{"compound": "Ga5PAs3Sb", "space_group": "R3m", "system": "+2.25% uniaxial strain along [11-20]", "method": "PET-OMat-S (machine-learned potential)", "average volume per atom [Å³/atom]": 24.7}
{"compound": "GaAlNa2Se4", "space_group": "I-42m, No. 121", "method": "r2SCAN", "average volume per atom [Å³/atom]": 23.1}
{"compound": "RbHS", "space_group": "P21/m", "system": "+1.5% biaxial strain in the (010) plane", "method": "r2SCAN", "average volume per atom [Å³/atom]": 27.0}
{"compound": "rock-salt ZrC", "method": "AM05", "average volume per atom [Å³/atom]": 12.7, "experiment": "volume 12.98 Å³/atom (298 K, diffraction)"}
{"compound": "ordered Ge0.625Si0.375", "space_group": "P-43m, No. 215", "method": "GFN1-xTB (tight binding)", "average volume per atom [Å³/atom]": 23.4}
{"compound": "Zn3SSeTe", "space_group": "Imm2", "method": "r2SCAN+SOC", "average volume per atom [Å³/atom]": 23.5}
{"compound": "ZnCeLaCa", "space_group": "I4/mmm, No. 139", "method": "HSE06", "remark": "doubtful: it relaxed to a cell whose proportions differ from the given one's by over 8%", "average volume per atom [Å³/atom]": 34.0}
{"compound": "CsSbTe2", "space_group": "R3m", "method": "HSE03", "average volume per atom [Å³/atom]": 39.5}
{"compound": "Sn2HfO6", "space_group": "P-31m, No. 162", "method": "SevenNet-l3i5 (machine-learned potential)", "average volume per atom [Å³/atom]": 12.4}
{"compound": "Na2GeBr2Cl2", "space_group": "Cmmm, No. 65", "system": "ε_[010] = +1%, uniaxial", "method": "PET-OMat-S (machine-learned potential)", "average volume per atom [Å³/atom]": 28.3}
{"compound": "Be4Mg2SeS5", "space_group": "P1, No. 1", "method": "r2SCAN", "average volume per atom [Å³/atom]": 17.4}
{"compound": "Ti2Si", "space_group": "I4/mcm", "method": "r2SCAN", "average volume per atom [Å³/atom]": 15.4}
{"compound": "CuZnPt2Ba4Sb4", "space_group": "Imm2, No. 44", "system": "ε_[001] = -1%, uniaxial", "method": "PET-OMat-S (machine-learned potential)", "average volume per atom [Å³/atom]": 30.7}
{"compound": "Cs2Ag2ZrS3Se", "space_group": "P1", "method": "AM05", "average volume per atom [Å³/atom]": 29.5}
{"compound": "InBSb2", "space_group": "P-4m2", "system": "-1.6% uniaxial strain along [001]", "method": "PET-MAD-S 1.6 (machine-learned potential)", "average volume per atom [Å³/atom]": 25.4}
{"compound": "Nb3Au", "space_group": "Pm-3n", "system": "+3% biaxial strain in the (111) plane", "method": "WC", "average volume per atom [Å³/atom]": 17.9, "experiment": "unstrained Nb3Au (Pm-3n): volume 17.56 Å³/atom (diffraction)"}
{"compound": "Ni2SrGe2", "space_group": "Fmmm, No. 69", "method": "r2SCAN", "average volume per atom [Å³/atom]": 17.8}
{"compound": "AuCs3O", "space_group": "Pm-3m, No. 221", "method": "SevenNet-0 (machine-learned potential)", "average volume per atom [Å³/atom]": 39.9, "experiment": "AuCs3O (P63/mmc): volume 37.49 Å³/atom (diffraction)"}
{"compound": "AlGa2MgBa", "space_group": "I-4m2, No. 119", "method": "PET-MAD-S 1.6 (machine-learned potential)", "average volume per atom [Å³/atom]": 23.9}
{"compound": "V2Se", "space_group": "P4/nmm, No. 129", "method": "vdW-DF3-opt1", "average volume per atom [Å³/atom]": 15.5}
{"compound": "SnAgKCl6", "space_group": "P312, No. 149", "method": "LDA", "average volume per atom [Å³/atom]": 27.0}
{"compound": "Cr2FeS4", "space_group": "C2/m, No. 12", "system": "pressurized to 6 GPa", "method": "r2SCAN+rVV10", "average volume per atom [Å³/atom]": 12.8, "experiment": "Cr2FeS4 (Fd-3m) at ambient pressure: volume 17.85 Å³/atom (diffraction)"}
{"compound": "Ag2MgSrSi2", "space_group": "P-3m1, No. 164", "method": "PBEsol", "average volume per atom [Å³/atom]": 20.1}
{"compound": "Al2InN3", "space_group": "P-3m1, No. 164", "system": "pressurized to 1.5 GPa", "method": "PBEsol", "average volume per atom [Å³/atom]": 9.6}
{"compound": "AlBN2", "space_group": "Cm, No. 8", "method": "optB88-vdW", "average volume per atom [Å³/atom]": 9.1}
{"compound": "Y3InN", "space_group": "Pm-3m", "method": "BEEF-vdW", "average volume per atom [Å³/atom]": 22.5}
{"compound": "AlYCl6", "space_group": "C2, No. 5", "method": "MACE-MPA-0+D3(BJ) (machine-learned potential)", "average volume per atom [Å³/atom]": 26.2}
{"compound": "wurtzite-derived Zn2PN3", "method": "LDA", "average volume per atom [Å³/atom]": 10.2}
{"compound": "AlNi2", "space_group": "Fd-3m, No. 227", "method": "SevenNet-0 (machine-learned potential)", "average volume per atom [Å³/atom]": 12.3}
{"compound": "Al3Mo2", "space_group": "Fdd2, No. 43", "method": "PET-OMAD-S (machine-learned potential)", "average volume per atom [Å³/atom]": 14.8}
{"compound": "ZnAgLaAs2", "space_group": "P3m1, No. 156", "method": "SOGGA", "average volume per atom [Å³/atom]": 21.7}
{"compound": "MoW2Ta", "space_group": "Immm, No. 71", "system": "pressurized to 8 GPa", "method": "r2SCAN", "average volume per atom [Å³/atom]": 15.8}